First-principles data

Experimentally, Sc2Se3 (Sc2S3 type, orthorhombic, Fddd) has a density of 4.55 g/cm³ (298 K). When Sc2Se3 (scandium sesquiselenide) (space group C2/c) is calculated with DFT (r2SCAN), the cell parameter a is 6.745 Å, the b lattice parameter is 11.49 Å, the unit cell dimension c is 6.635 Å, the calculated density is 4.487 g/cm³, the average nearest-neighbour interatomic distance is 2.670 Å and the conventional unit-cell parameter β is 109.8 deg.
We ran HSE06+D3(BJ) on Mg2SCl2 (space group P-3m1) and found that its lowest Γ-point phonon frequency excluding acoustic modes (imaginary reported as negative) is 104.8 cm^-1.
In experiments on unstrained Si (Fd-3m), the volume is 20.02 Å³/atom (300 K, diffraction). When bct Si (space group I4/mmm) (-0.75% uniaxial strain along [001]) is calculated with WC, the atomic volume is 21 Å³ per atom.
We ran DFT (r2SCAN) on Sc6InAlN8 (space group R3m) and found that its directionally averaged hole effective mass (harmonic mean) is 0.668 m_0.